| Compound | Space group | System | Theory | Remark | Maximum zone-center phonon frequency (no LO-TO splitting) [cm⁻¹] | experiment |
|---|---|---|---|---|---|---|
| LaYS2 | P4/mmm | - | HISS | without LO-TO splitting | 309 | - |
| K3LaBr6 | C2/m | - | DFT-PBEsol | without LO-TO splitting | 166 | - |
| In3Al5P6As2 | R3m | - | PET-MAD-S 1.6 (machine-learned potential) | without LO-TO splitting | 462 | - |
| CuInSTe | I212121 | - | DFT-PBEsol | without LO-TO splitting | 277 | - |
| ZrNbRe2 | P4/mmm | [100], [001] shear strain component = +3.38% | HSEsol | without LO-TO splitting | 299 | - |
| tellurobismuthite (bismuth telluride) | - | uniaxial strain ε = -1.5% along [11-20] | rVV10 | without LO-TO splitting | 134 | unstrained Bi2Te3 (R-3m): highest zone-centre phonon 134 cm⁻¹ (single crystal, 298 K, A1g Raman mode, bulk, Raman spectroscopy) |
| Ge6SiO8 | F-43m | - | DFT (r2SCAN) | without LO-TO splitting | 868 | - |
| Ti4Ta4SiGe3 | Amm2 | -1.2% biaxial strain in the (100) plane | MACE-MPA-0 (machine-learned potential) | without LO-TO splitting | 362 | - |
| SnHg2ZnTe4 | P3m1 | - | PET-OMat-S+D3(BJ) (machine-learned potential) | without LO-TO splitting | 168 | - |
| Ga2CS | P-4m2 | - | DFT-PBEsol | doubtful: two programs disagree under PBEsol; without LO-TO splitting | 640 | - |
| CdI2-type SiS2 | P-3m1 | - | rVV10 | without LO-TO splitting | 542 | SiS2 (bulk chain structure of edge-sharing tetrahedra, Ibam): highest zone-centre phonon 630 cm⁻¹ (Raman) |
| CaScCu2Ge2 | P-3m1 | - | DFT-PBEsol | without LO-TO splitting | 251 | - |
| ZrPtZn2 | Cmcm | - | MACE-MPA-0 (machine-learned potential) | doubtful: it relaxed to a cell whose proportions differ from the given one's by over 8%; without LO-TO splitting | 209 | - |
| SrMg2Y | Fm-3m | - | DFT-PBEsol | without LO-TO splitting | 198 | - |
| Cu2ZnSiS2Se2 | Fmm2 | -2% biaxial strain in the (001) plane | hybrid DFT (HSE06) | without LO-TO splitting | 490 | - |
| ScTaO4 (scandium tantalate) | C2/c | in the unit cell of YTaO4 | DFT (r2SCAN) | without LO-TO splitting | 755 | - |
| BaCaAu2Bi2 | P-3m1 | - | PET-MAD-S 1.6 (machine-learned potential) | without LO-TO splitting | 168 | - |
| TiNi2Al | Fm-3m | - | DFT (r2SCAN) | without LO-TO splitting | 331 | - |
| SeF6 | Im-3m | at 8 GPa | rVV10 | without LO-TO splitting | 711 | - |
| rutile niobium dioxide | - | in the unit cell of MoO2 | DFT-PBEsol | without LO-TO splitting | 680 | - |
| RbK2H2F | I4/mmm | +1.5% biaxial strain in the (001) plane | DFT-PBEsol | without LO-TO splitting | 749 | - |
| In2GaAs3 | P3m1 | - | DFT-PBEsol | without LO-TO splitting | 252 | - |
| ordered Cd0.6Hg0.4Se | I-4m2 | uniaxial strain ε = -1% along [100] | DFT (r2SCAN) | without LO-TO splitting | 192 | - |
| Pb2SnS3 | P-3m1 | - | PET-OMAD-S (machine-learned potential) | without LO-TO splitting | 218 | - |